compound & symmetry & case & observed & method & remark & result \\
\hline
trigonal RbHgBiBr$_{6}$ & P312 & - & - & GGA-PBEsol & - & cell length a 7.320 angstrom; lattice constant c 7.430 angstrom \\
orthorhombic Ta$_{3}$Nb$_{13}$ & Amm2 & W substituting for Ta (next to 6 Nb and 2 Ta), site fraction 1/6 & - & r2SCAN+SOC & doubtful: it includes the strain energy of another functional's geometry & ΔE$_{sub}$ -0.08 eV \\
orthorhombic BaSn$_{2}$O$_{3}$ & Imma & - & - & r²SCAN & - & heat of formation -1.99 eV/atom \\
tetragonal SrCd$_{2}$Ge$_{2}$ & I4/mmm & (1 0 0) surface plane, thickness t = 6.7 Å & - & r²SCAN & - & near-Fermi-level density of states (DOS, window half-width ≈ 0.2 eV) 0.409 states/eV per atom \\
Sc2Ir3Ga & P-3m1 & - & - & rev-vdW-DF2 & - & near-Fermi-level density of states (DOS, window half-width ≈ 0.4 eV) 0.184 states/eV per atom \\
BSe & - & freestanding sheet & - & HSE03 & - & theoretical largest E$_{g}$ near the Fermi energy 3.333 eV; theoretical occupied-unoccupied gap 3.333 eV \\
La2Cu3GaGe4 & P-4m2 & In substituting for Ge (site 1 of 3), 1 in 16 & - & r2SCAN+SOC & - & near-Fermi-level density of states (DOS, window half-width ≈ 0.4 eV) 0.255 states/eV per atom \\
triclinic AuSb$_{2}$F$_{12}$ & P$\bar{1}$ & - & a = 5.3, b = 5.438, c = 8.768 Å (on the paper's own axes) & r2SCAN+D3(BJ) & - & cell length a 5.048 angstrom; unit-cell edge length b 5.316 angstrom; lattice constant c 8.521 angstrom; mass density 5.258 g/cm³; mean distance to the closest neighbouring atom 1.916 angstrom; average distance between Sb and its 6 nearest neighbours 1.909 angstrom \\
Nb2CN & Imm2 & - & - & r²SCAN & - & cell length a 3.003 angstrom; unit-cell edge length b 5.721 angstrom; lattice constant c 5.203 angstrom \\
PrNiO2 & P4/mmm & - & - & SevenNet-l3i5 (machine-learned potential) & - & atomic volume 13.1 A^3/atom \\
VW2GeSi5 & I4mm & - & - & PET-OMat-S (machine-learned potential) & - & lowest optical-branch frequency at the BZ center (negative for an imaginary mode) 104.3 cm-1 \\
KAuCl2 & C2/m & (100) surface, 16.3 Å film & - & HISS+SOC & - & E$_{vac}$ − E$_{VBM}$ 7.57 eV \\
rhombohedral Nb$_{3}$Mo$_{3}$CoCu & R3 & - & - & PBEsol+DMFT & - & largest lasting magnetic moment of any d shell in the paramagnetic regime 0.473 μB; largest instantaneous d-shell magnetic moment 1.782 μB \\
orthorhombic Ru$_{2}$NiAg & Cmmm & In substituting for Ru, site fraction 1/18 & - & SG4 & - & near-Fermi-level density of states (DOS, window half-width ≈ 0.4 eV) 1.363 states/eV per atom \\
orthorhombic RbAuSe & Cmcm & Pb substituting for Au, site fraction 1/8 & - & HSE & - & average nearest-neighbor distance at the 2-coordinate dopant site 2.813 angstrom; change in cell volume per atom 19.53 % \\
tetragonal FeRh$_{2}$Sn & I4/mmm & (1 0 0) surface plane, thickness t = 8.2 Å & - & LDA & doubtful: it includes the strain energy of another functional's geometry & surface energy per unit area 2.15 J m⁻² \\